Relaxed structures from a DFT study of Cr on In's site in InSb (F-43m)

They can include metastable forms and reference structures, such as a clean host or a free molecule. Learned potentials proposed many of the starting structures, and made any amorphous part.

A periodic cell (CrIn26Sb27, charge +3), relaxed in r2SCAN+rVV10 with forces of up to 0.14 eV/Å left:
54
Lattice="9.7811 0 -9.7811 0 9.7811 -9.7811 9.7811 9.7811 0" pbc="T T T"
Sb 11.212 11.217 -18.146
Sb 18.06 18.065 -18.063
Sb 14.671 14.654 -17.931
In 13.018 9.822 -16.324
In 13.049 16.304 -16.294
Sb 11.41 8.161 -14.672
Sb 8.156 11.392 -14.668
Sb 14.673 11.438 -14.671
Sb 11.412 14.651 -14.678
Sb 17.938 14.657 -14.666
Sb 14.672 17.932 -14.67
In 13.045 6.536 -13.044
In 9.778 9.786 -13.031
In 16.329 9.817 -13.015
In 13.029 13.054 -13.023
In 16.296 16.299 -13.046
Sb 11.395 4.909 -11.402
Sb 8.137 8.138 -11.422
Sb 14.671 8.156 -11.411
Sb 4.899 11.398 -11.402
Sb 11.406 11.392 -11.409
Sb 8.162 14.653 -11.403
Sb 14.673 14.656 -11.406
Sb 11.293 18.066 -11.274
Sb 18.117 11.236 -11.215
In 6.539 3.257 -9.757
In 13.021 3.267 -9.802
In 3.252 6.546 -9.756
In 9.776 6.559 -9.781
In 6.534 9.789 -9.781
In 13.028 9.785 -9.779
In 9.78 13.034 -9.779
Cr 9.773 19.493 -9.789
Sb 8.159 4.905 -8.163
Sb 14.661 11.391 -8.158
Sb 11.4 14.651 -8.16
Sb 11.42 8.132 -8.142
Sb 4.894 8.162 -8.148
Sb 8.155 11.392 -8.15
In 6.529 0.016 -6.532
In 3.269 3.285 -6.505
In 9.76 3.258 -6.543
In 0.017 6.547 -6.533
In 6.518 6.534 -6.512
In 9.784 9.782 -6.529
In 6.541 13.056 -6.53
Sb 4.89 4.899 -4.889
Sb 8.153 8.153 -4.888
Sb 11.404 11.389 -4.895
In 6.516 3.288 -3.27
In 3.255 0.02 -3.246
In 0.022 3.255 -3.238
In 9.777 6.548 -3.242
In 6.538 6.549 -0.013

A periodic cell (CrIn26Sb27, charge +3, net moment 2 μB), relaxed in r2SCAN+rVV10 with forces of up to 0.11 eV/Å left:
54
Lattice="9.7811 0 -9.7811 0 9.7811 -9.7811 9.7811 9.7811 0" pbc="T T T"
Sb 11.28 11.315 -18.075
Sb 17.986 17.981 -17.989
Sb 14.661 14.634 -17.934
In 13.008 9.842 -16.338
In 13.042 16.295 -16.299
Sb 11.411 8.161 -14.683
Sb 8.145 11.406 -14.67
Sb 14.671 11.41 -14.673
Sb 11.406 14.636 -14.684
Sb 17.938 14.643 -14.661
Sb 14.671 17.909 -14.671
In 13.046 6.553 -13.047
In 9.771 9.801 -13.044
In 16.335 9.839 -13.003
In 13.031 13.057 -13.032
In 16.301 16.294 -13.042
Sb 11.408 4.91 -11.413
Sb 8.14 8.133 -11.422
Sb 14.676 8.155 -11.41
Sb 4.902 11.411 -11.419
Sb 11.405 11.384 -11.409
Sb 14.678 14.64 -11.408
Sb 8.159 14.661 -11.407
Sb 18.048 11.334 -11.279
Sb 11.369 17.98 -11.343
In 3.273 6.526 -9.757
In 16.298 6.531 -9.788
In 9.777 6.554 -9.782
In 6.523 9.804 -9.791
In 13.038 9.8 -9.769
In 9.782 13.055 -9.781
Cr 9.77 19.471 -9.794
In 6.538 3.258 -9.746
Sb 8.158 11.384 -8.154
Sb 11.406 14.656 -8.153
Sb 8.15 4.909 -8.149
Sb 11.418 8.127 -8.142
Sb 4.89 8.162 -8.147
Sb 14.66 11.403 -8.141
In 9.762 3.251 -6.553
In 6.52 0.017 -6.52
In 3.262 3.285 -6.511
In 0.013 6.53 -6.518
In 6.521 6.554 -6.508
In 9.792 9.799 -6.515
In 6.536 13.058 -6.525
Sb 4.889 4.9 -4.891
Sb 8.155 8.156 -4.875
Sb 11.417 11.403 -4.89
In 3.265 0.018 -3.255
In 6.523 3.295 -3.266
In 9.785 6.535 -3.256
In 0.022 3.253 -3.232
In 3.235 3.257 -0.027

A periodic cell (CrIn26Sb27, charge +1, net moment 2 μB), relaxed in r2SCAN+rVV10:
54
Lattice="9.7811 0 -9.7811 0 9.7811 -9.7811 9.7811 9.7811 0" pbc="T T T"
Sb 11.255 11.298 -18.084
Sb 17.964 18.006 -17.951
Sb 14.654 14.648 -17.937
In 9.782 6.538 -16.29
In 13.005 9.828 -16.337
Sb 11.417 8.167 -14.675
Sb 8.154 11.412 -14.651
Sb 14.67 11.425 -14.674
Sb 11.412 14.647 -14.69
Sb 17.929 14.65 -14.657
Sb 14.67 17.908 -14.672
In 6.525 6.515 -13.032
In 9.784 9.775 -13.03
In 16.338 9.827 -13.006
In 13.035 13.044 -13.033
Sb 11.416 4.906 -11.417
Sb 8.152 8.143 -11.41
Sb 14.68 8.168 -11.412
Sb 4.91 11.411 -11.408
Sb 11.408 11.409 -11.41
Sb 14.684 14.649 -11.408
Sb 8.167 14.69 -11.397
Sb 11.387 18.003 -11.384
Sb 18.074 11.316 -11.27
In 6.547 3.243 -9.753
In 3.265 6.54 -9.774
In 9.781 6.523 -9.779
In 16.304 6.542 -9.773
In 6.532 9.775 -9.779
In 13.031 9.776 -9.783
In 9.781 13.036 -9.781
Cr 9.771 19.425 -9.793
Sb 11.409 8.145 -8.153
Sb 8.151 11.409 -8.153
Sb 14.652 11.409 -8.152
Sb 11.395 14.684 -8.163
Sb 8.146 4.906 -8.142
Sb 4.887 8.168 -8.145
In 6.505 0.037 -6.5
In 9.764 3.237 -6.547
In 3.254 3.292 -6.527
In 6.512 6.544 -6.502
In 13.036 6.514 -6.528
In 9.779 9.776 -6.53
In 6.527 13.045 -6.528
Sb 4.891 4.892 -4.89
Sb 8.151 8.168 -4.882
Sb 11.408 11.411 -4.91
In 3.278 0.037 -3.276
In 3.278 6.543 -3.268
In 9.792 6.538 -3.264
In 0.022 3.245 -3.236
In 6.532 3.295 -3.248
In 3.23 3.236 -0.021

A periodic cell (CrIn26Sb27, charge +1, net moment 4 μB), relaxed in r2SCAN+rVV10:
54
Lattice="9.7811 0 -9.7811 0 9.7811 -9.7811 9.7811 9.7811 0" pbc="T T T"
In 13.012 13 -19.53
Sb 11.351 11.26 -17.989
Sb 17.989 18.025 -17.996
Sb 14.667 14.656 -17.942
In 9.763 6.571 -16.311
In 13.052 9.819 -16.291
In 9.816 13.001 -16.327
In 16.306 13.062 -16.306
In 13.041 16.296 -16.304
Sb 11.418 8.15 -14.667
Sb 8.148 11.413 -14.664
Sb 14.669 11.428 -14.673
Sb 11.405 14.655 -14.676
Sb 17.942 14.657 -14.667
Sb 14.672 17.912 -14.671
In 16.286 9.814 -13.058
In 6.523 6.513 -13.036
In 13.032 6.526 -13.027
In 9.779 9.791 -13.039
In 19.54 13.001 -13.01
In 13.039 13.062 -13.034
Sb 11.405 4.853 -11.401
Sb 8.151 8.137 -11.41
Sb 14.669 8.149 -11.415
Sb 17.984 11.254 -11.359
Sb 4.896 11.412 -11.413
Sb 11.406 11.409 -11.408
Sb 8.157 14.698 -11.406
Sb 14.677 14.655 -11.396
Sb 11.348 18.021 -11.359
In 9.782 6.515 -9.779
In 3.247 6.571 -9.795
In 16.315 6.566 -9.757
In 6.523 9.791 -9.782
In 13.039 9.791 -9.781
In 16.335 12.999 -9.796
In 9.78 13.067 -9.781
Sb 8.161 4.853 -8.153
Sb 11.411 8.138 -8.15
Sb 8.153 11.41 -8.155
Sb 11.403 14.696 -8.156
Sb 4.894 8.15 -8.144
Sb 14.661 11.41 -8.145
In 6.523 0.017 -6.52
In 3.253 3.299 -6.525
In 6.534 6.526 -6.528
In 9.78 9.791 -6.522
Sb 4.891 4.896 -4.889
Sb 8.147 8.148 -4.891
Sb 11.414 11.411 -4.899
In 3.261 0.017 -3.258
In 9.808 6.562 -3.252
In 6.529 3.296 -3.25
Cr 9.782 9.776 -0.006

A periodic cell (CrIn26Sb27, charge -1, net moment 4 μB), relaxed in r2SCAN+rVV10:
54
Lattice="9.7811 0 -9.7811 0 9.7811 -9.7811 9.7811 9.7811 0" pbc="T T T"
In 13.008 13.019 -19.51
In 16.323 16.32 -19.529
Sb 11.303 11.323 -18.033
Sb 18.024 17.966 -18.01
Sb 14.661 14.675 -17.932
In 6.574 9.785 -16.347
In 13 9.85 -16.34
In 9.834 13.025 -16.329
In 16.289 13.048 -16.293
In 13.056 16.316 -16.29
In 19.537 16.315 -16.312
Sb 11.422 8.151 -14.69
Sb 8.167 11.419 -14.678
Sb 14.669 11.399 -14.675
Sb 11.417 14.675 -14.68
Sb 17.924 14.678 -14.667
Sb 14.671 17.978 -14.672
In 13.055 13.049 -13.051
In 16.29 16.32 -13.051
In 13.042 6.533 -13.034
In 9.79 9.771 -13.049
In 16.339 9.848 -13.006
In 6.524 13.041 -13.035
In 19.513 13.032 -13.017
In 9.816 16.317 -13.025
Sb 11.417 4.871 -11.417
Sb 8.156 8.145 -11.407
Sb 14.695 8.153 -11.416
Sb 4.882 11.416 -11.395
Sb 11.417 11.412 -11.417
Sb 8.151 14.679 -11.412
Sb 14.678 14.678 -11.412
Sb 18.026 11.339 -11.322
Sb 11.327 17.965 -11.323
In 9.781 6.492 -9.78
In 6.514 9.771 -9.773
In 13.048 9.769 -9.788
In 9.782 13.046 -9.78
In 16.331 13.027 -9.826
In 13.026 16.32 -9.802
Cr 9.77 19.522 -9.793
Sb 11.406 8.143 -8.155
Sb 14.681 11.412 -8.167
Sb 8.145 4.873 -8.142
Sb 4.871 8.155 -8.14
Sb 8.146 11.412 -8.146
Sb 11.415 14.673 -8.146
In 3.263 3.255 -6.519
In 6.526 6.534 -6.52
In 9.774 9.77 -6.511
Sb 4.891 4.89 -4.889
Sb 8.145 8.152 -4.867
Sb 11.395 11.416 -4.881
In 3.211 0.003 -3.209

A periodic cell (CrIn26Sb27, charge -3, net moment 2 μB), relaxed in r2SCAN+rVV10 with forces of up to 0.20 eV/Å left:
54
Lattice="9.7811 0 -9.7811 0 9.7811 -9.7811 9.7811 9.7811 0" pbc="T T T"
In 13.053 13.061 -19.495
Sb 18.249 17.918 -18.228
Sb 11.337 11.384 -17.993
Sb 14.682 14.729 -17.889
In 16.504 19.387 -16.497
In 12.995 9.822 -16.343
In 16.275 13.032 -16.289
In 9.85 13.074 -16.281
In 13.118 16.394 -16.225
Sb 11.401 8.136 -14.701
Sb 8.144 11.395 -14.75
Sb 14.671 11.369 -14.671
Sb 11.465 14.728 -14.653
Sb 17.879 14.727 -14.681
Sb 14.673 18.164 -14.667
In 9.773 9.797 -13.072
In 6.489 12.957 -13.067
In 13.062 13.033 -13.057
In 19.498 13.077 -13.054
In 16.223 16.392 -13.113
In 13.048 6.548 -13.03
In 16.354 9.834 -12.996
In 9.78 16.277 -12.993
In 12.823 19.39 -12.856
Sb 11.416 4.89 -11.408
Sb 8.139 8.16 -11.422
Sb 14.714 8.151 -11.395
Sb 4.799 11.386 -11.426
Sb 11.424 11.4 -11.417
Sb 8.115 14.595 -11.442
Sb 14.668 14.725 -11.447
Sb 18.029 11.381 -11.341
Sb 11.085 17.923 -11.118
In 16.305 13.057 -9.851
Cr 9.785 0.126 -9.775
In 9.786 6.536 -9.774
In 6.481 9.795 -9.793
In 13.077 9.798 -9.768
In 9.781 13.031 -9.777
In 6.585 16.288 -9.767
In 12.958 16.279 -9.803
Sb 4.844 8.137 -8.171
Sb 8.152 4.887 -8.148
Sb 11.429 8.167 -8.132
Sb 8.135 11.399 -8.144
Sb 14.766 11.393 -8.145
Sb 11.455 14.588 -8.106
In 9.773 16.27 -6.579
In 6.519 6.546 -6.53
In 9.786 9.798 -6.49
In 13.084 12.945 -6.489
Sb 4.892 4.888 -4.889
Sb 8.157 8.145 -4.862
Sb 11.411 11.404 -4.814

A periodic cell (CrIn26Sb27, charge -3, net moment 4 μB), relaxed in r2SCAN+rVV10:
54
Lattice="9.7811 0 -9.7811 0 9.7811 -9.7811 9.7811 9.7811 0" pbc="T T T"
In 13.004 12.997 -19.517
In 16.325 16.328 -19.486
Sb 11.295 11.322 -18.052
Sb 17.974 18.038 -17.992
Sb 14.659 14.653 -17.938
In 12.988 9.861 -16.355
In 9.831 12.997 -16.341
In 16.276 13.035 -16.287
In 13.025 16.27 -16.312
In 19.478 16.34 -16.346
In 16.306 19.52 -16.312
Sb 11.405 8.155 -14.709
Sb 8.143 11.417 -14.681
Sb 14.676 11.379 -14.664
Sb 11.398 14.657 -14.678
Sb 17.947 14.653 -14.666
Sb 14.665 17.911 -14.68
In 9.781 9.775 -13.059
In 13.05 13.036 -13.069
In 16.297 16.272 -13.054
In 13.045 6.561 -13.039
In 16.362 9.865 -12.975
In 19.514 12.999 -12.997
In 6.542 13.061 -13.021
In 9.85 16.332 -13.008
In 13.034 19.516 -13.036
Sb 11.432 4.882 -11.423
Sb 8.149 8.142 -11.412
Sb 14.713 8.161 -11.399
Sb 4.883 11.415 -11.419
Sb 11.419 11.411 -11.412
Sb 8.162 14.717 -11.394
Sb 14.684 14.652 -11.405
Sb 11.361 18.032 -11.363
Sb 18.062 11.328 -11.276
In 13.011 16.333 -9.865
In 9.781 6.491 -9.78
In 6.504 9.776 -9.776
In 13.063 9.781 -9.782
In 9.779 13.05 -9.784
In 16.344 13.001 -9.825
Cr 9.79 19.487 -9.779
Sb 4.857 8.154 -8.152
Sb 11.411 8.156 -8.15
Sb 11.402 14.722 -8.163
Sb 8.14 4.883 -8.128
Sb 8.152 11.414 -8.141
Sb 14.685 11.43 -8.135
In 6.525 6.56 -6.51
In 9.78 9.781 -6.497
In 13.018 13.068 -6.54
Sb 4.895 4.902 -4.885
Sb 11.426 11.427 -4.873
Sb 8.162 8.165 -4.843

A periodic cell (CrIn26Sb27, charge -2, net moment 5 μB), relaxed in r2SCAN+rVV10:
54
Lattice="9.7811 0 -9.7811 0 9.7811 -9.7811 9.7811 9.7811 0" pbc="T T T"
In 12.988 12.989 -19.518
In 16.323 16.333 -19.482
Sb 11.265 11.302 -18.081
Sb 17.966 18.015 -17.964
Sb 14.651 14.642 -17.948
In 12.975 9.868 -16.369
In 9.827 12.988 -16.359
In 16.281 13.045 -16.28
In 13.039 16.271 -16.305
In 19.488 16.333 -16.323
In 16.303 19.522 -16.3
Sb 11.405 8.161 -14.708
Sb 8.138 11.426 -14.684
Sb 14.667 11.375 -14.677
Sb 11.391 14.645 -14.694
Sb 17.946 14.647 -14.654
Sb 14.672 17.899 -14.671
In 9.78 9.787 -13.061
In 13.059 13.045 -13.066
In 13.044 6.568 -13.038
In 16.364 9.874 -12.977
In 19.522 12.997 -12.988
In 6.543 13.074 -13.023
In 9.862 16.335 -13.016
In 16.31 16.275 -13.035
In 13.044 19.52 -13.035
Sb 11.429 4.886 -11.426
Sb 8.154 8.151 -11.408
Sb 14.709 8.164 -11.404
Sb 4.882 11.427 -11.425
Sb 11.414 11.417 -11.415
Sb 14.688 14.645 -11.402
Sb 8.161 14.724 -11.4
Sb 11.383 18.013 -11.369
Sb 18.063 11.324 -11.272
In 13.026 16.328 -9.852
In 9.784 6.495 -9.778
In 6.502 9.787 -9.78
In 13.062 9.787 -9.778
In 16.349 13 -9.818
In 9.782 13.062 -9.78
Cr 9.768 19.433 -9.794
Sb 4.857 8.161 -8.155
Sb 11.403 14.719 -8.159
Sb 8.136 4.887 -8.133
Sb 11.411 8.15 -8.15
Sb 8.149 11.416 -8.146
Sb 14.681 11.427 -8.134
In 3.245 3.292 -6.53
In 6.526 6.568 -6.514
In 9.785 9.787 -6.497
Sb 4.893 4.913 -4.887
Sb 11.426 11.424 -4.875
Sb 8.159 8.165 -4.848

A periodic cell (CrIn26Sb27, net moment 3 μB), relaxed in r2SCAN+rVV10:
54
Lattice="9.7811 0 -9.7811 0 9.7811 -9.7811 9.7811 9.7811 0" pbc="T T T"
In 13.015 12.996 -19.53
Sb 11.345 11.264 -17.991
Sb 17.99 18.031 -18.001
Sb 14.666 14.665 -17.94
In 9.764 6.568 -16.312
In 13.053 9.812 -16.291
In 9.815 12.999 -16.323
In 16.306 13.056 -16.305
In 13.041 16.294 -16.304
Sb 11.422 8.156 -14.667
Sb 8.156 11.416 -14.66
Sb 14.669 11.437 -14.674
Sb 11.407 14.667 -14.676
Sb 17.94 14.665 -14.666
Sb 14.671 17.922 -14.67
In 16.284 9.81 -13.058
In 6.524 6.513 -13.036
In 13.033 6.512 -13.03
In 9.785 9.778 -13.034
In 19.541 12.999 -13.013
In 13.039 13.057 -13.034
Sb 11.406 4.855 -11.402
Sb 8.155 8.141 -11.408
Sb 14.666 8.154 -11.42
Sb 17.988 11.257 -11.354
Sb 4.902 11.415 -11.405
Sb 11.409 11.417 -11.41
Sb 8.159 14.702 -11.404
Sb 14.679 14.665 -11.399
Sb 11.345 18.028 -11.354
In 9.782 6.503 -9.78
In 3.249 6.569 -9.792
In 16.312 6.562 -9.762
In 6.529 9.778 -9.778
In 13.034 9.776 -9.785
In 16.331 12.996 -9.793
In 9.78 13.055 -9.781
Sb 8.161 4.857 -8.154
Sb 11.407 8.141 -8.153
Sb 8.152 11.417 -8.153
Sb 14.655 11.412 -8.153
Sb 11.401 14.701 -8.158
Sb 4.898 8.155 -8.14
In 6.525 0.025 -6.521
In 3.251 3.292 -6.527
In 6.533 6.513 -6.526
In 9.777 9.777 -6.527
Sb 4.891 4.893 -4.889
Sb 8.142 8.155 -4.893
Sb 11.407 11.414 -4.904
In 3.258 0.026 -3.256
In 9.804 6.561 -3.252
In 6.533 3.289 -3.247
Cr 9.781 9.777 -0.005

A periodic cell (CrIn63Sb64, charge -1, net moment 4 μB), relaxed in r2SCAN+rVV10:
128
Lattice="-13.0415 0 13.0415 0 13.0415 13.0415 -13.0415 13.0415 0" pbc="T T T"
In -6.533 9.789 3.254
Sb -4.886 4.88 4.888
Sb -8.148 8.143 4.891
Sb -11.412 11.411 4.869
Sb -14.664 14.672 4.867
In -13.041 6.519 6.523
In -6.517 6.51 6.521
In -16.309 9.797 6.51
In -9.783 9.788 6.509
In -3.253 9.788 6.533
In -19.563 13.039 6.523
In -13.041 13.04 6.502
In -16.292 16.286 6.51
Sb -14.669 11.415 8.147
Sb -11.412 14.671 8.144
Sb -14.671 17.927 8.143
Sb -8.153 4.881 8.153
Sb -4.886 8.142 8.153
Sb -11.408 8.153 8.15
Sb -8.149 11.41 8.152
Sb -17.933 14.673 8.151
In -16.314 6.536 9.775
In -9.786 6.512 9.786
In -13.046 9.78 9.781
In -6.505 9.788 9.786
In -16.305 13.04 9.781
In -9.779 13.047 9.779
In -19.576 16.285 9.791
In -13.037 16.304 9.778
In -16.294 19.555 9.787
Sb -11.414 4.872 11.412
Sb -14.67 8.148 11.415
Sb -8.15 8.153 11.408
Sb -17.937 11.413 11.413
Sb -11.409 11.412 11.409
Sb -4.866 11.412 11.414
Sb -21.22 14.664 11.419
Sb -14.671 14.673 11.409
Sb -8.143 14.671 11.412
Sb -17.939 17.926 11.411
Sb -11.41 17.936 11.411
Sb -14.67 21.198 11.405
In -19.561 6.521 13.039
In -13.045 6.501 13.045
In -6.525 6.518 13.043
In -16.306 9.779 13.041
In -9.781 9.781 13.045
In -19.582 13.035 13.044
In -13.042 13.042 13.043
In -6.502 13.04 13.041
In -16.305 16.301 13.045
In -9.777 16.304 13.039
In -13.039 19.576 13.041
In -22.861 16.268 13.084
In -16.265 22.846 13.071
Sb -24.555 14.604 14.609
Sb -14.577 24.523 14.585
Sb -14.675 4.872 14.675
Sb -11.415 8.148 14.67
Sb -17.935 8.151 14.675
Sb -21.219 11.408 14.669
Sb -14.673 11.41 14.674
Sb -8.147 11.415 14.669
Sb -17.939 14.668 14.67
Sb -11.409 14.674 14.672
Sb -4.864 14.67 14.664
Sb -21.206 17.931 14.673
Sb -14.67 17.936 14.67
Sb -8.141 17.924 14.673
Sb -17.93 21.201 14.667
Sb -11.402 21.196 14.675
In -16.297 6.514 16.296
In -9.774 6.535 16.311
In -13.04 9.779 16.305
In -6.508 9.797 16.307
In -16.305 13.044 16.305
In -9.78 13.04 16.305
In -22.86 13.085 16.264
In -26.039 16.291 16.285
In -19.568 16.305 16.303
In -13.045 16.302 16.305
In -6.505 16.285 16.292
In -16.303 19.568 16.302
In -9.781 19.555 16.298
In -13.07 22.84 16.272
In -16.249 26.052 16.252
Sb -14.676 8.151 17.934
Sb -17.933 11.407 17.934
Sb -11.413 11.413 17.936
Sb -21.201 14.671 17.927
Sb -14.67 14.669 17.938
Sb -8.147 14.672 17.932
Sb -24.446 17.941 17.932
Sb -17.938 17.94 17.934
Sb -11.408 17.925 17.939
Sb -21.188 21.214 17.934
Sb -14.671 21.199 17.934
Sb -17.918 24.479 17.919
In -13.038 6.52 19.558
In -19.564 13.046 19.56
In -13.044 13.036 19.582
In -22.82 16.31 19.562
In -16.306 16.306 19.564
In -9.789 16.283 19.575
In -19.566 19.576 19.565
In -22.817 22.836 19.576
Sb -14.667 11.405 21.218
Sb -17.929 14.67 21.197
Sb -11.419 14.666 21.218
Sb -21.191 17.939 21.194
Sb -14.678 17.936 21.201
Sb -24.451 21.187 21.182
Sb -17.938 21.214 21.19
Sb -21.207 24.478 21.207
In -19.558 16.31 22.822
In -22.821 19.572 22.824
In -26.037 22.83 22.84
In -19.579 22.835 22.821
In -16.266 13.085 22.854
In -13.086 16.274 22.853
In -22.878 26.041 22.877
Sb -17.931 17.942 24.45
Sb -14.611 14.608 24.545
Sb -21.187 21.192 24.457
Sb -24.543 24.488 24.538
In -16.283 16.289 26.04
In -22.846 22.835 26.042
Cr -13.036 13.043 26.068

A periodic cell (CrIn63Sb64, net moment 3 μB), relaxed in r2SCAN+rVV10:
128
Lattice="-13.0415 0 13.0415 0 13.0415 13.0415 -13.0415 13.0415 0" pbc="T T T"
In -6.52 6.521 -0.001
In -3.247 6.491 3.249
In -9.791 6.538 3.251
In -6.514 9.77 3.257
Sb -4.889 4.881 4.889
Sb -8.149 8.148 4.892
Sb -11.406 11.41 4.893
Sb -14.669 14.67 4.89
In -6.52 0.009 6.521
In -13.043 6.522 6.521
In -6.521 6.512 6.521
In -16.303 9.786 6.523
In -9.787 9.769 6.527
In -3.255 9.768 6.516
In -13.039 13.039 6.522
In -6.522 13.028 6.521
In -16.296 16.304 6.526
In -9.783 16.31 6.532
In -13.038 19.561 6.521
Sb -8.154 4.883 8.154
Sb -11.413 8.137 8.164
Sb -4.892 8.148 8.15
Sb -14.669 11.409 8.156
Sb -8.157 11.405 8.156
Sb -17.929 14.673 8.154
Sb -11.414 14.675 8.157
Sb -14.671 17.94 8.156
In -16.301 6.515 9.784
In -9.794 6.492 9.796
In -3.252 6.537 9.791
In -19.562 9.788 9.782
In -13.043 9.775 9.787
In -6.527 9.769 9.787
In -16.298 13.043 9.784
In -9.785 13.043 9.787
In -19.558 16.305 9.787
In -13.04 16.311 9.787
In -6.529 16.31 9.786
Sb -11.42 4.848 11.423
Sb -14.666 8.138 11.417
Sb -8.161 8.137 11.415
Sb -17.926 11.41 11.413
Sb -11.412 11.407 11.416
Sb -4.893 11.41 11.408
Sb -21.191 14.67 11.413
Sb -14.669 14.676 11.413
Sb -8.155 14.675 11.417
Sb -17.928 17.94 11.412
Sb -11.413 17.946 11.414
Sb -14.669 21.223 11.414
Cr -13.057 0.03 13.048
In -13.04 6.495 13.044
In -16.295 9.775 13.04
In -9.785 9.773 13.046
In -19.56 13.039 13.044
In -13.041 13.043 13.043
In -6.523 13.036 13.041
In -16.297 16.311 13.043
In -9.786 16.311 13.042
In -19.563 19.561 13.044
In -13.042 19.586 13.041
In -22.844 16.257 13.072
In -16.278 22.863 13.063
Sb -24.504 14.56 14.611
Sb -14.597 24.545 14.598
Sb -14.66 4.847 14.663
Sb -17.919 8.138 14.671
Sb -11.413 8.137 14.669
Sb -21.189 11.411 14.677
Sb -14.667 11.406 14.672
Sb -8.156 11.408 14.672
Sb -17.925 14.675 14.669
Sb -11.412 14.676 14.672
Sb -4.89 14.666 14.67
Sb -21.198 17.923 14.67
Sb -14.669 17.946 14.669
Sb -8.155 17.939 14.673
Sb -17.929 21.209 14.665
Sb -11.416 21.223 14.668
In -13.037 9.773 16.299
In -6.517 9.789 16.302
In -16.296 13.044 16.3
In -9.784 13.041 16.3
In -22.816 13.057 16.308
In -26.05 16.255 16.277
In -19.552 16.311 16.299
In -13.042 16.312 16.298
In -6.524 16.303 16.297
In -22.818 19.558 16.304
In -16.297 19.583 16.296
In -13.064 22.863 16.28
In -16.284 26.075 16.286
Sb -14.668 8.136 17.922
Sb -17.925 11.406 17.929
Sb -11.412 11.408 17.929
Sb -21.183 14.686 17.94
Sb -14.667 14.676 17.929
Sb -8.153 14.672 17.929
Sb -24.452 17.923 17.924
Sb -11.411 17.94 17.929
Sb -17.928 17.95 17.927
Sb -21.191 21.198 17.929
Sb -14.667 21.208 17.93
Sb -17.927 24.459 17.93
In -9.777 9.788 19.563
In -13.043 13.038 19.562
In -16.299 16.312 19.553
In -9.786 16.303 19.558
In -19.561 19.573 19.563
Sb -14.675 11.409 21.191
Sb -17.94 14.686 21.183
Sb -11.414 14.67 21.193
Sb -14.669 17.925 21.199
Sb -21.196 17.95 21.198
Sb -24.457 21.212 21.196
Sb -17.928 21.195 21.198
Sb -21.196 24.461 21.198
In -16.31 13.055 22.815
In -13.069 16.261 22.844
In -22.827 19.583 22.829
In -22.839 26.078 22.841
In -26.059 22.867 22.85
Sb -14.615 14.565 24.499
Sb -17.922 17.921 24.458
Sb -21.197 21.212 24.461
Sb -24.535 24.564 24.535
In -16.276 16.254 26.055
In -22.851 22.869 26.061

A periodic cell (CrIn26Sb27, charge +1, net moment 2 μB), relaxed in HSE06:
54
Lattice="9.7811 0 -9.7811 0 9.7811 -9.7811 9.7811 9.7811 0" pbc="T T T"
Sb 11.277 11.315 -18.064
Sb 14.655 14.647 -17.937
Sb 17.941 17.989 -17.93
In 9.787 6.535 -16.288
In 13.01 9.818 -16.333
Sb 11.416 8.166 -14.672
Sb 14.67 11.42 -14.673
Sb 11.409 14.647 -14.688
Sb 17.93 14.649 -14.658
Sb 14.67 17.902 -14.672
Sb 8.15 11.414 -14.65
In 6.529 6.515 -13.029
In 9.783 9.778 -13.032
In 16.332 9.818 -13.011
In 13.035 13.04 -13.035
Sb 11.417 4.907 -11.416
Sb 8.153 8.147 -11.408
Sb 14.677 8.167 -11.411
Sb 4.91 11.412 -11.411
Sb 11.408 11.41 -11.409
Sb 14.684 14.649 -11.408
Sb 8.165 14.688 -11.399
Sb 11.408 17.988 -11.405
Sb 18.053 11.334 -11.291
In 3.268 6.537 -9.77
In 9.781 6.523 -9.779
In 16.3 6.537 -9.779
In 6.53 9.778 -9.779
In 13.033 9.778 -9.782
In 9.781 13.039 -9.781
Cr 9.771 19.428 -9.791
In 6.542 3.246 -9.745
Sb 11.408 8.148 -8.153
Sb 8.153 11.41 -8.154
Sb 11.398 14.684 -8.16
Sb 8.147 4.907 -8.142
Sb 4.889 8.167 -8.146
Sb 14.652 11.41 -8.149
In 6.499 0.042 -6.493
In 9.756 3.24 -6.543
In 3.256 3.292 -6.524
In 6.511 6.542 -6.503
In 13.033 6.513 -6.531
In 9.78 9.779 -6.528
In 6.526 13.04 -6.528
Sb 4.891 4.894 -4.889
Sb 8.152 8.167 -4.884
Sb 11.412 11.412 -4.91
In 3.285 0.042 -3.282
In 3.277 6.542 -3.268
In 9.786 6.535 -3.267
In 0.03 3.249 -3.24
In 6.53 3.294 -3.25
In 3.235 3.239 -0.028

A periodic cell (CrIn26Sb27, net moment 3 μB), relaxed in HSE06:
54
Lattice="9.7811 0 -9.7811 0 9.7811 -9.7811 9.7811 9.7811 0" pbc="T T T"
In 13.016 12.997 -19.528
Sb 11.371 11.273 -17.966
Sb 17.972 18.021 -17.982
Sb 14.67 14.67 -17.943
In 9.771 6.568 -16.312
In 13.06 9.803 -16.283
In 9.818 13 -16.322
In 16.308 13.055 -16.307
Sb 11.423 8.154 -14.663
Sb 8.158 11.42 -14.659
Sb 14.67 11.438 -14.672
Sb 11.403 14.671 -14.673
Sb 17.943 14.67 -14.669
Sb 14.672 17.922 -14.671
In 16.277 9.797 -13.065
In 6.526 6.514 -13.034
In 13.032 6.508 -13.031
In 9.785 9.777 -13.036
In 19.54 13 -13.013
In 13.037 13.055 -13.034
Sb 11.408 4.854 -11.403
Sb 8.159 8.142 -11.405
Sb 14.662 8.151 -11.422
Sb 17.965 11.264 -11.38
Sb 4.902 11.418 -11.402
Sb 11.407 11.417 -11.408
Sb 8.157 14.701 -11.407
Sb 14.675 14.668 -11.395
Sb 11.361 18.019 -11.372
Cr 9.78 0.007 -9.784
In 9.782 6.497 -9.78
In 3.248 6.568 -9.786
In 16.312 6.562 -9.769
In 6.528 9.776 -9.777
In 13.035 9.776 -9.785
In 16.331 12.997 -9.796
In 9.78 13.057 -9.782
Sb 8.16 4.854 -8.151
Sb 11.404 8.142 -8.156
Sb 8.154 11.417 -8.155
Sb 14.655 11.415 -8.155
Sb 11.403 14.699 -8.156
Sb 4.9 8.154 -8.138
In 6.521 0.037 -6.517
In 3.253 3.289 -6.526
In 6.532 6.508 -6.528
In 13.039 6.514 -6.525
In 9.777 9.776 -6.525
Sb 4.892 4.893 -4.889
Sb 8.14 8.152 -4.897
Sb 11.405 11.417 -4.904
In 3.263 0.036 -3.26
In 9.798 6.56 -3.253
In 6.53 3.285 -3.249
